Computed values

Task: estimate the PBE result for CMoNZr (R3m).
Answer: length of lattice vector a 3.184 Å, lattice constant c 15.51 Å, theoretical density 7.801 g/cc and avg. NN distance rNN 2.215 Å

Q: What does PBEsol give for HfCoNiSi2 (hafnium cobalt nickel silicide) (I-4m2) (biaxially strained by -1.5% in the (100) plane)?
A: The lattice constant c is 9.485 Å, the theoretical density is 9.072 g/cc, the avg. NN distance rNN is 2.339 Å, the min. Co–1NN distance is 2.213 Å, the longest Co bond length in the first coordination shell is 2.227 Å and the (100) out-of-plane strain is 1.515 %.

Task: estimate the PBEsol result for VNbO4 (vanadium niobium oxide) (Cmmm) (biaxially strained by +1% in the (010) plane).
Answer: D(E) averaged from about 0.2 eV below to about 0.2 eV above EF 0.576 states/eV per atom, spin polarisation near the Fermi level 83.79 %, largest local magnetic moment (spin contribution) 1.521 μ_B, strain energy 3.502 meV atom⁻¹ and direction-averaged in-plane stress σip (positive for tension) 5.323 GPa

Task: estimate the PBE result for Tm2Mn3Sn5 (Cmc21).
Answer: enthalpy of formation -0.2 eV atom⁻¹

Q: What does PBEsol give for ZrMoN2 (zirconium molybdenum nitride) (P4/mmm)?
A: The theoretical density is 8.253 g/cc, the avg. NN distance rNN is 2.210 Å, the length of lattice vector a is 3.125 Å, the lattice constant c is 4.434 Å and the average distance from the Zr site to its 6 nearest neighbors is 2.212 Å.

Q: What does PBEsol give for HfZrO4 (Pc)?
A: The computed minimum direct band gap is 4.205 eV.

Q: What does MS2 give for 1T-palladium ditelluride?
A: The D(E) averaged from about 0.2 eV below to about 0.2 eV above EF is 0.465 states/eV per atom and the mean Fermi speed is 6.681 10⁵ m/s.

Q: What does PBE give for C4Ge3Sn (C2/m)?
A: The theoretical density is 5.824 g/cc, the avg. NN distance rNN is 1.810 Å, the length of lattice vector a is 11.55 Å, the lattice parameter b is 6.676 Å, the lattice constant c is 6.864 Å and the ∠(a, c) of the conventional cell is 124.0 deg.

Task: estimate the PBE result for MgS (P63mc).
Answer: enthalpy of formation -1.4 eV atom⁻¹
Experiment gives MgS (Fm-3m) a formation enthalpy of -345.8 kJ/mol (298 K).

Task: estimate the PBE result for Cd3SeTe2 (Imm2) (biaxially strained by +0.75% in the (001) plane).
Answer: volume 34 Å³ per atom

Q: What does PBE give for BaMgFeH6 (barium magnesium iron hydride) (F-43m)?
A: The volume is 11 Å³ per atom.

Task: estimate the PBEsol result for C2HfSi (P63mc).
Answer: volume 13 Å³ per atom

Q: What does PET-OMAD-S (machine-learned potential) give for pentaniobium trisilicide (I4/mcm)?
A: The volume is 16 Å³ per atom.
In experiments on it, the volume is 15.91 Å³/atom (diffraction).

Task: estimate the SevenNet-0 (machine-learned potential) result for yttrium monosilicide (Fm-3m).
Answer: ΔE relative to Cmcm 436.1 meV atom⁻¹

Task: estimate the PBEsol result for CdS3TeZn3 (P3m1) (remark: without LO-TO splitting).
Answer: maximum zone-center phonon frequency (no LO-TO splitting) 333 1/cm

Task: estimate the mBJ result for La4LuSc3O12 (lanthanum lutetium scandium oxide) (P-1) (+1.5% shear, axes [010] and [100]).
Answer: computed Eg 4.2 eV

Task: estimate the PET-OMAD-S (machine-learned potential) result for Ge2SSe (P4/mmm).
Answer: isotropic shear modulus μ (Hill approximation) 34.93 GPa, Young's modulus (Voigt–Reuss–Hill average) 88.88 GPa, single-crystal elastic constant C11 110.5 GPa, single-crystal elastic constant C12 72.09 GPa, single-crystal elastic constant C13 12.56 GPa and single-crystal elastic constant C33 169.9 GPa

Q: What does r2SCAN+rVV10 give for copper difluoride (Pbca) (uniaxial [100] strain of -0.5%)?
A: The net magnetization is 0.0 μB/atom.

Q: What does PBE0@PBE give for BrH2Na2Sb (Pm) (using the Na2H2SbCl cell parameters)?
A: The computed minimum direct band gap is 2.057 eV.

Q: What does PBEsol give for AlCuSSe (Cc)?
A: The enthalpy of formation is -0.7 eV atom⁻¹.

Q: What does r²SCAN give for fluorite-type nickel disilicide (uniaxial [001] strain of +1.5%)?
A: The D(E) averaged from about 0.2 eV below to about 0.2 eV above EF is 0.273 states/eV per atom, the mean Fermi speed is 6.721 10⁵ m/s, the strain energy is 0.745 meV atom⁻¹ and the uniaxial stress σ (positive in tension) is 1.401 GPa.

Q: What does r²SCAN give for RuCo2NiSi8 (ruthenium cobalt nickel silicide) (Cm) (at 4 gigapascals)?
A: The D(E) averaged from about 0.4 eV below to about 0.4 eV above EF is 0.315 states/eV per atom.

Q: What does rev-vdW-DF2 give for Mg6AlSn (P-6m2)?
A: The D(E) averaged from about 0.2 eV below to about 0.2 eV above EF is 0.375 states/eV per atom.

Q: What does PBEsol give for K2NiF4-type Ba2O4Ru (uniaxial [100] strain of +1%)?
A: The lattice constant c is 13.36 Å, the theoretical density is 7.012 g/cc, the avg. NN distance rNN is 2.196 Å, the min. Ba–1NN distance is 2.673 Å, the longest Ba bond length in the first coordination shell is 2.794 Å and the ⟨ε⊥⟩ is -0.384 %.
In experiments on unstrained Ba2O4Ru (I4/mmm), a = 3.99, c = 13.43 Å (powder, X-ray diffraction).